SnZrS4, two-dimensional crystal, -1% uniaxial strain in its plane, at right angles to a shortest lattice vector
functional: DFT (PBE)
electron affinity (EA): 6.25 eV

orthorhombic HfSi (space group Cmmm, no. 65), on the lattice of TiSi
functional: DFT (PBE)
density of states N(E) averaged over approximately E_F ± 0.2 eV: 0.321 states/eV per atom
average v_F: 6.800 10⁵ m/s
Hill shear modulus: 92.65 GPa
E_Hill: 246.8 GPa
Voigt-Reuss-Hill Poisson ratio ν_VRH: 0.332
polycrystalline longitudinal elastic wave velocity v_l: 5.598 km/s

Ga2PSb (space group P-4m2), P-4m2 order with 33% unlike pairs
functional: WC
calculated direct gap E_g,dir: 0.236 eV

AsAl2BN4 (space group Pm), -0.75% biaxial strain in the (001) plane
functional: DFT (PBE)
longest center-to-vertex distance in the N coordination polyhedron: 2.078 Å
relative change in the (001) interplanar spacing: 0.495 %

orthorhombic MnCrEu2As4 (space group Imm2, no. 44)
functional: PET-OMat-S (machine-learned potential)
lowest optical-branch frequency at the BZ center (negative for an imaginary mode): -114.0 cm⁻¹

rutile-type ZrO2 (space group P42/mnm), -2.25% biaxial strain in the (001) plane, other dimensions held
functional: DFT (PBEsol)
total (electronic + ionic) dielectric constant: 32.3
experiment: ZrO2 (phase not stated): static permittivity = 25 (gate dielectric)

CoCu2 (space group C2/m)
functional: MACE-MPA-0 (machine-learned potential)
remark: without LO-TO splitting
top zone-centre optical mode: 244 cm⁻¹

InY2AlN4 (space group P3m1), +1% biaxial strain in the (0001) plane, other dimensions held
functional: DFT (PBEsol)
CBM effective mass: 0.16 m₀

CdSnS2 (space group R3m), -0.75% uniaxial strain along [1-100]
functional: r2SCAN+rVV10
V/N: 27.0 A^3/atom

trigonal LiNaSO (space group P3m1, no. 156)
functional: SevenNet-0 (machine-learned potential)
V/N: 16.4 A^3/atom

orthorhombic ordered Cd0.8Hg0.2Te (space group Imm2, no. 44), +1.5% uniaxial strain along [100]
functional: r2SCAN meta-GGA
CBM effective mass: 0.06 m₀

trigonal Hg2PCl (space group P3m1, no. 156)
functional: PET-MAD-S 1.6 (machine-learned potential)
remark: without LO-TO splitting
top zone-centre optical mode: 301 cm⁻¹

tetragonal Ni3Pt3FeMn (space group P-4m2, no. 115), -3% biaxial strain in the (001) plane
functional: DFT (PBE)
relative change in the (001) interplanar spacing: 3.271 %

trigonal Al2InP2As (space group P3m1, no. 156)
functional: DFT-LDA
V/N: 22.3 A^3/atom

hexagonal Ni2AsBr (space group P-6m2, no. 187), at 10 GPa
functional: WC
density of states N(E) averaged over approximately E_F ± 0.2 eV: 0.540 states/eV per atom
average v_F: 4.248 10⁵ m/s

trigonal Pt3Zr2Se10 (space group P-3m1, no. 164)
functional: vdW-DF-C09
density of states N(E) averaged over approximately E_F ± 0.4 eV: 0.196 states/eV per atom

Al2SeS (space group R3m)
functional: PET-MAD-S 1.6+D3(BJ) (machine-learned potential)
elastic constant C44: 11.28 GPa
Voigt-Reuss-Hill Poisson ratio ν_VRH: 0.258

rhombohedral VLi8O6 (space group R-3, no. 148), +2% biaxial strain in the (0001) plane
functional: DFT (PBE)
magnetic moment per atom: 0.07 μ_B/atom

K2NiF4-type ZrSr2O4
functional: DFT (PBE)
V/N: 15.7 A^3/atom

6H-SiC, started as P63mc (form 2)
functional: rev-vdW-DF2
Hill shear modulus: 187.5 GPa
E_Hill: 435.8 GPa
relative energy vs. the P-6m2 polymorph: -530.9 meV/atom
Voigt-Reuss-Hill Poisson ratio ν_VRH: 0.162
empirical Vickers hardness estimate: 28.31 GPa
experiment: shear modulus = 183 GPa (α (mainly 6H), ceramic, pressureless sintered with B, residual graphite, density 3.163 g/cm3, ultrasonic wave speeds), Young's modulus = 488 GPa (6H), Poisson's ratio = 0.17 (6H), Vickers hardness = 23.4 GPa (6-layer polytype, ceramic, hot pressed 2000 C with 0.83 wt% Al additive, mostly 6H)

rhombohedral GaInS3 (space group R32, no. 155)
functional: HSE06@PBE
calculated direct gap E_g,dir: 1.552 eV
experiment: GaInS3 (P61): band gap = 2.73 eV (imaging spectroscopic ellipsometry)

orthorhombic ordered Na0.25Li0.75H (space group Pmmm, no. 47), +0.75% biaxial strain in the (100) plane
functional: DFT (PBEsol)
directional harmonic mean hole mass ⟨1/m_h*⟩⁻¹: 0.612 m₀
E_strained − E_unstrained: 0.014 meV/atom
average in-plane normal stress (+ tensile, − compressive): 0.663 GPa

monoclinic Ta2ZrN3 (space group C2/m, no. 12), +0.75% uniaxial strain along [001]
functional: DFT (PBE)
longest center-to-vertex distance in the Ta coordination polyhedron: 2.248 Å
mean lateral strain ε_lat: -0.214 %

hexagonal PdFe (space group P6_3/mmc, no. 194), +5.4% shear strain between [1-100] and [0001]
functional: DFT (PBEsol)
density of states N(E) averaged over approximately E_F ± 0.2 eV: 0.790 states/eV per atom
average v_F: 3.601 10⁵ m/s
spin polarisation near the Fermi level: -64.06 %
maximum site-projected spin moment: 2.843 μ_B
E_strained − E_unstrained: 7.888 meV/atom
shear component of the stress tensor: 3.523 GPa
experiment: unstrained PdFe (P4/mmm): ordered moment = 3.01 μB (powder, for Fe, neutron diffraction at room temperature)